First-principles data

compound; space group; system; experiment; theory; remark; result
Si₅C₂Ge₂Sn; R3m; B incorporated on the C sublattice (site 1 of 2), x_B = 16.7%; -; GGA-PBEsol; -; N(E) within ~0.4 eV of E_F 0.199 states/eV per atom
In2PO5; P-1; As substituting for O (site 1 of 5), 1 in 20; -; GGA-PBEsol; -; "lattice parameter along the a axis 5.375 Å; cell length b 6.432 Å; lattice parameter c 6.965 Å; average nearest-neighbor distance at the doped site 2.229 Å; ΔV_atom/V_atom 6.117 %"
YHfTi₂; Pmm2; -; -; GGA-PBE; -; "lattice parameter along the a axis 3.178 Å; cell length b 4.926 Å; lattice parameter c 5.664 Å; ρ_calc 6.801 g/cm3; mean nearest-neighbor separation 3.006 Å; average distance d_avg from Ti to the 12 nearest atoms 3.160 Å"
ZrTiSi2; Pmn21; -; -; DFT-LDA; doubtful: it includes the strain energy of another functional's geometry; enthalpy of formation -0.9 eV atom⁻¹
ReFe3; P63/mmc; (10-10) surface, 8.7 Å film; -; GGA-PBEsol; doubtful; work function 4.8 eV
ZrTiVN₃; P3m1; neutral Zr-on-vanadium antisite defect, 24-atom cell, μ_i = μ_i(pure element); -; GGA-PBE; -; formation energy E_f -1.2 eV
HgZnSiSe₄; I4̄; Bi incorporated on the Si sublattice, sublattice concentration 1/5; -; GGA-PBEsol; -; "total spin moment per cell 0.989 μB; highest spin magnetic moment among all atomic sites 0.089 μB"
ordered ZnS₀.₅Se₀.₅; P3m1; -; -; PET-OMAD-S+D3(BJ) (machine-learned potential); -; enthalpy of formation -0.7 eV atom⁻¹
CuCrO2; C2/m; -; -; GGA-PBEsol; -; "lattice parameter along the a axis 4.931 Å; cell length b 2.958 Å; lattice parameter c 5.961 Å"
1T-SnSSe; -; -; -; PBE+D3(BJ); -; V/N 24 Å³ per atom
RhCo2; P-3m1; (10-10) surface, 6.7 Å film; -; GGA-PBEsol; -; "mean nearest-neighbor separation 2.437 Å; geometric slab thickness excluding atomic radii 5.136 Å; minimum distance between any two atoms 2.379 Å"
ordered Ga₀.₇₅Al₀.₂₅As; P3m1; (112̄0) facet, slab thickness = 10.0 Å; -; WC; -; IP 5.2 eV
BaPbSn₂O₆; I4̄2m; -; -; GGA-PBE; -; calculated band gap E_g 1.2 eV
ordered Si₀.₈₇₅Ge₀.₁₂₅; P4̄3m; -; -; GGA-PBE; -; V/N 21 Å³ per atom
ordered W₀.₅Mo₀.₅S₂; Pmma; atomically thin sheet, 2-layer; bulk W0.5Mo0.5S2 (alloy, P63/mmc): smallest direct gap = 1.92 eV (80 K, reflectance); DFT-LDA; -; calculated minimum vertical band gap 1.621 eV
3C-silicon carbide; F4̄3m; (1 1 0) facet, H-terminated 7.7 Å slab; -; PBEsol+D3; doubtful: it includes the strain energy of another functional's geometry; surface energy referenced to the bulk and molecular H₂ 0.034 J/m^2
In₃GaPAs₃; Pmm2; -; -; r2SCAN meta-GGA; -; V/N 26 Å³ per atom
Cd2HgS2Se; P3m1; neutral F interstitial, 24-atom cell; -; GGA-PBE; -; "calculated widest band gap in the vicinity of the Fermi level 0.338 eV; calculated energy gap between occupied and unoccupied states 0.000 eV"
hexagonal-diamond Ge; P63/mmc; (0001) surface, 13.4 Å film, hydrogen-capped; -; RPBE; -; calculated band gap E_g 0.0 eV
MnP-type nickel monosilicide; -; (0 0 1) facet, slab thickness = 11.1 Å; NiSi (Pnma): work function = 4.82 eV; vdW-DF-cx; -; work function 4.6 eV
CoPt2Ni; Pmmm; -; -; GGA-PBE; -; net magnetic moment μ 0.9 μ_B/atom
cubic barium manganite; -; neutral Mn monovacancy, 40-atom cell, μ_i = μ_i(pure element); -; r2SCAN meta-GGA; doubtful: it includes the strain energy of another functional's geometry; formation energy E_f 9.0 eV
GeSiCSn; P3m1; neutral Sn monovacancy (site 2 of 3), cell size N_atoms = 36; -; SCAN; -; N(E) within ~0.4 eV of E_F 0.121 states/eV per atom
FeCoB2; Amm2; -; -; SevenNet-0 (machine-learned potential); -; "modulus of rigidity (Hill average) 92.98 GPa; Young's modulus E in the Hill approximation 250.8 GPa; Voigt-Reuss-Hill Poisson ratio ν_VRH 0.348; polycrystalline longitudinal sound velocity 7.447 km s⁻¹; polycrystalline shear wave velocity 3.592 km s⁻¹; Debye temperature derived from elastic moduli 604.7 K"
TlGa₃Ge₄Te₄; P1; -; -; PBE+D3(BJ); -; calculated energy gap between occupied and unoccupied states 0.000 eV
wurtzite indium(III) phosphide; P6₃mc; (101̄0) facet, slab thickness = 3.6 Å; InP (cubic, F-43m): electron affinity = 4.38 eV; HSE06@PBE; -; conduction band minimum below the vacuum level 3.4 eV
hafnium mononitride; P6₃/mmc; (101̄0) facet, slab thickness = 5.5 Å; -; GGA-PBEsol; -; E_surf 2.4 J/m^2
Y₂Sc₃GaN₆; P3m1; Sr incorporated on the Y sublattice (site 2 of 2), sublattice concentration 1/8; -; r2SCAN meta-GGA; doubtful: it includes the strain energy of another functional's geometry; energy of substitution 4.2 eV
tricobalt tetraselenide; C2/m; (0 0 1) facet, slab thickness = 10.6 Å; -; GGA-PBEsol; -; "density of states at the Fermi level 0.875 states/eV per atom; spin polarisation in the vicinity of the Fermi level 5.78 %; highest spin magnetic moment among all atomic sites 0.267 μB"
Zr₂AlN MAX phase; -; -; -; GGA-PBEsol; -; enthalpy of formation -1.2 eV atom⁻¹
FeSe; P63/mmc; (10-10) surface, 6.4 Å film; -; MACE-MPA-0 (machine-learned potential); -; E_surf 0.4 J/m^2
LaBiAl₂O₆; I4̄2m; (1 0 0) facet, slab thickness = 5.4 Å; -; DFT-LDA; -; conduction band minimum below the vacuum level 2.2 eV